First-principles data

| compound | symmetry | system | theory | computed band-gap energy [eV] | experimental value |
|---|---|---|---|---|---|
| CsRbSnF6 | P3m1 | - | PBE0@PBE | 8.6 | - |
| Cu2GaAlO4 | P-3m1 | - | DFT (PBEsol) | 1.2 | CuAl0.5Ga0.5O2 (alloy, R-3m): band gap = 2.84 eV (optical absorption) |
| rhombohedral HfGe4SiN8 | R3m, #160 | - | HSE06@PBE | 3.1 | - |
| B3 AlSb | - | (001) in-plane biaxial strain of -4.5%, no out-of-plane cell relaxation | GW (G0W0 from PBE) | 1.3 | unstrained AlSb (F-43m): band gap = 1.6 eV |
| trirutile MgTa2O6 | - | +3.6% [001] uniaxial strain | HSE06@PBE | 4.8 | unstrained MgTa2O6 (P42/mnm): band gap = 4.28 eV (absorption edge in optical transmission) |
| Tl3VSe4 | I-43m | -4.5% biaxial strain in the (001) plane | r2SCAN0 | 2.7 | - |
| monoclinic Ga3Al2BN6 | Cm, #8 | at 2 GPa | rSCAN | 3.7 | - |
| trigonal ordered Ga0.5Al0.5N | P3m1, #156 | - | LAK | 3.7 | - |
| tetragonal RbLaMoO5 | P4/nmm, #129 | at 3 GPa | vdW-DF-C09 | 2.9 | - |
| orthorhombic Si4CGe3 | Amm2, #38 | +3% uniaxial deformation along [100], cell otherwise fixed | vdW-DF-cx | 0.0 | - |
| trigonal Zr2HfO6 | P-3m1, #164 | - | DFT (PBE) | 3.4 | - |
| In3SbSe6 | - | nanosheet, in the Bi3SbSe6 lattice | HSE03 | 0.9 | - |